* K2 Na1 Nb3 S9 (P3m1, No. 156): PET-OMat-S+D3(BJ) (machine-learned potential) formation enthalpy -1.01 eV per atom
* Al1 In2 N6 Sc3 (C2/m, No. 12): PBE (remark: doubtful: it includes the strain energy of another functional's geometry) formation enthalpy -0.93 eV per atom
* HfZrO4 (P21/m): SevenNet-l3i5 (machine-learned potential) formation enthalpy -3.40 eV per atom
* HfScW2Mo2 (Imm2): PBEsol formation enthalpy -0.06 eV per atom
* Nb2 P4 Ta1 V1 (Cm, No. 8): SevenNet-l3i5 (machine-learned potential) formation enthalpy -0.92 eV per atom
* alpha-MoO$_{3}$, freestanding sheet, 1 layer: rev-vdW-DF2 formation enthalpy -2.05 eV per atom
* ZrOs2 (P63/mmc): LDA (remark: doubtful: it includes the strain energy of another functional's geometry) formation enthalpy -0.37 eV per atom
* ε-Lu$_{2}$S$_{3}$: MACE-MPA-0+D3(BJ) (machine-learned potential) formation enthalpy -2.21 eV per atom
* Au1 Bi2 Pt3 Sn2 (P3m1, No. 156): PBE formation enthalpy -0.32 eV per atom
* In4SeS3 (Pm): optB86b-vdW (remark: doubtful: it includes the strain energy of another functional's geometry) formation enthalpy -0.58 eV per atom
* C1 Ge2 Si8 Sn1 (P1, No. 1): PET-OMAD-S (machine-learned potential) formation enthalpy 0.16 eV per atom
* TiNbC2 (R-3m): MACE-MPA-0 (machine-learned potential) formation enthalpy -0.74 eV per atom
* Ge2 S1 Se1 (P2$_{1}$/m, No. 11): optB86b-vdW formation enthalpy -0.36 eV per atom
* Cd4 Mg1 O6 Zn1 (P3m1, No. 156): r2SCAN (remark: doubtful: it includes the strain energy of another functional's geometry) formation enthalpy -1.48 eV per atom
* Ti2Cu (I4/mmm): MACE-MPA-0 (machine-learned potential) formation enthalpy -0.11 eV per atom [experiment: formation enthalpy -24.6 kJ/mol (calorimetry)]
* Lu1 O6 Sc2 Y1 (R3, No. 146): PBEsol formation enthalpy -3.61 eV per atom
* CaMgMn3O8 (Cm): revPBE (remark: doubtful: it includes the strain energy of another functional's geometry) formation enthalpy -1.99 eV per atom
* S1 Se1 W1 (R3m, No. 160), freestanding sheet, 1 layer: rVV10 (remark: doubtful: it includes the strain energy of another functional's geometry) formation enthalpy -0.56 eV per atom
* AgCuNiSn (Pmn21): LDA (remark: doubtful: it includes the strain energy of another functional's geometry) formation enthalpy 0.07 eV per atom
* gamma-TiAl (P4/mmm, No. 123): r2SCAN formation enthalpy -0.45 eV per atom [experiment: formation enthalpy -72.7 kJ/mol]
* Sc1 Si4 V1 (F222, No. 22): PBE formation enthalpy -0.37 eV per atom
* Al1 Ga1 N2 (R3m, No. 160): PBEsol formation enthalpy -1.06 eV per atom
* Cr1 Mo1 N2 (P6$_{3}$/mmc, No. 194): revPBE (remark: doubtful: it includes the strain energy of another functional's geometry) formation enthalpy -0.47 eV per atom
* In2GaP2Sb (P3m1): PET-MAD-S 1.6 (machine-learned potential) formation enthalpy -0.24 eV per atom
* hexagonal Li3P (P63/mmc): PBE (remark: doubtful: it includes the strain energy of another functional's geometry) formation enthalpy -0.72 eV per atom
* As1 Bi1 In12 P6 Sb4 (Cm, No. 8): MACE-MPA-0 (machine-learned potential) formation enthalpy -0.12 eV per atom
* FeB-type YNi (Pnma, No. 62): PBE (remark: doubtful: it includes the strain energy of another functional's geometry) formation enthalpy -0.44 eV per atom
* Al2 As3 Ga2 Sb1 (Pm, No. 6): LDA formation enthalpy -0.31 eV per atom
* La1 Y1 (R$\bar{3}$m, No. 166): PBE formation enthalpy 0.01 eV per atom
* SnGeSb4Te8 (Cm), sheet, 1 layer: LDA (remark: doubtful: it includes the strain energy of another functional's geometry) formation enthalpy -0.08 eV per atom
* Mg2Zn2S3Se (Pmm2): r2SCAN formation enthalpy -1.26 eV per atom
* orthorhombic PtSi: PBE (remark: doubtful: it includes the strain energy of another functional's geometry) formation enthalpy -0.66 eV per atom [experiment: formation enthalpy -120 kJ/mol (298.15 K)]